DFT results

We ran DFT (PBEsol) on Mn23C6 (Fm-3m) (at 6 GPa) (remark: doubtful) and found that its total magnetic moment per atom is 0.33 μB per atom.
We ran DFT (PBEsol) on VPt2Ge (I4/mmm, No. 139) (remark: not the ground state) and found that its total magnetic moment per atom is 0.30 μB per atom.
When Ru4FeAl3 (P4/mmm, No. 123) is calculated with mBEEF, the total magnetic moment per atom is 0.00 μB per atom.
Experiment gives unstrained CrFeCoGe (F-43m) a saturation moment per atom of 0.75 μB (polycrystal, 5 K, M(H) in a PPMS). We ran r2SCAN+rVV10 on quaternary Heusler CrFeCoGe (F-43m, No. 216) (+1.6% biaxial (001) strain at constant perpendicular cell length) and found that its total magnetic moment per atom is 0.75 μB per atom.
When Mg3CuO4 (Cmmm, No. 65) is calculated with hybrid DFT (HSE06), the total magnetic moment per atom is 0.12 μB per atom.
We ran rev-vdW-DF2+SOC on MnP2Se2 (P-3m1) and found that its total magnetic moment per atom is 0.41 μB per atom.
We ran WC on CaMn2Sb2 (P-3m1) (+3% biaxial strain in the (0001) plane) (remark: not the ground state) and found that its total magnetic moment per atom is 1.23 μB per atom.
We ran DFT-LDA on BiGa2FeO6 (R3, No. 146) (cell parameters taken from BiIn2FeO6) and found that its total magnetic moment per atom is 0.50 μB per atom.
When CsLiFeS2 (Cmme, No. 67) (FM configuration) is calculated with TASK, the total magnetic moment per atom is 0.80 μB per atom.
Experiment gives unstrained GdMn2Si2 (ThCr2Si2 type, I4/mmm) a saturation moment per atom of 0.874 μB (powder, 4.2 K, at 20 kOe, Faraday method). We ran optPBE-vdW on GdMn2Si2 (I4/mmm, No. 139) (+1.6% biaxial (001) strain at constant perpendicular cell length) and found that its total magnetic moment per atom is 2.11 μB per atom.
When BaSrLaRuO6 (F-43m, No. 216) is calculated with r2SCAN+rVV10 (remark: not the ground state), the total magnetic moment per atom is 0.30 μB per atom.
We ran hybrid DFT (HSE06) on Hf2TiCrN4 (Pmm2, No. 25) (+1.6% (100) biaxial strain) and found that its total magnetic moment per atom is 0.38 μB per atom.
We ran DFT (PBEsol) on CoIrAl (F-43m, No. 216) and found that its total magnetic moment per atom is 0.71 μB per atom.
We ran hybrid DFT (HSE06) on InV4NiSe8 (F-43m) (remark: doubtful) and found that its total magnetic moment per atom is 0.36 μB per atom.
We ran hybrid DFT (HSE06) on Pr2CoCrO6 (R-3, No. 148) and found that its total magnetic moment per atom is 0.70 μB per atom.
We ran hybrid DFT (HSE06) on Hf2Co7 (C2/m, No. 12) (remark: doubtful: it relaxed to a cell whose proportions differ from the given one's by over 8%) and found that its total magnetic moment per atom is 1.25 μB per atom.
When BaRuO4 (I4_1/amd, No. 141) (cell parameters taken from CaRuO4) is calculated with hybrid DFT (HSE06), the total magnetic moment per atom is 0.00 μB per atom.
When FeGa4Al (I4/mcm, No. 140) (uniaxial strain ∥ [110]: +3%) is calculated with DFT (r2SCAN), the total magnetic moment per atom is 0.25 μB per atom.
When Gd4BiSbN4 (P4/mmm, No. 123) is calculated with HISS, the total magnetic moment per atom is 2.43 μB per atom.
When CrMn2Cu (Fm-3m, No. 225) is calculated with DFT (r2SCAN), the total magnetic moment per atom is 2.94 μB per atom.
When UGeSe (I4/mmm, No. 139) (uniaxial strain ∥ [001]: +1%) is calculated with mBEEF, the total magnetic moment per atom is 0.71 μB per atom.
We ran hybrid DFT (HSE06) on K5CoSeO2 (P4/mmm, No. 123) and found that its total magnetic moment per atom is 0.22 μB per atom.
When Co5Si3 (Cmmm, No. 65) is calculated with v2-sregTM, the total magnetic moment per atom is 0.12 μB per atom.
We ran DFT (r2SCAN) on RbMoTeO6 (P-31m) and found that its total magnetic moment per atom is 0.06 μB per atom.
We ran DFT (PBEsol) on MnCoPd2Ni8 (I4mm, No. 107) and found that its total magnetic moment per atom is 0.88 μB per atom.
When NpFe2Si2 (I4/mmm, No. 139) is calculated with DFT (PBEsol), the total magnetic moment per atom is 0.54 μB per atom.
When MgNi5 (P-62m, No. 189) is calculated with PBEsol+SOC, the total magnetic moment per atom is 0.32 μB per atom.
We ran DFT (PBEsol) on UIr3B2 (P6/mmm, No. 191) (uniaxial strain ∥ [0001]: +0.5%) and found that its total magnetic moment per atom is 0.31 μB per atom.
We ran r2SCAN+D3(BJ) on V3S3Se2Te (P3m1, No. 156) and found that its total magnetic moment per atom is 0.33 μB per atom.
We ran hybrid DFT (HSE06) on NaAu3MnTe4 (P-43m) and found that its total magnetic moment per atom is 0.35 μB per atom.
When Mo3MnSe8 (R-3m) is calculated with hybrid DFT (HSE06) (remark: doubtful), the total magnetic moment per atom is 0.07 μB per atom.
When CsCl-type MnPd (-1.2% (001) biaxial strain) is calculated with DFT (PBEsol) (remark: not the ground state), the total magnetic moment per atom is 2.20 μB per atom.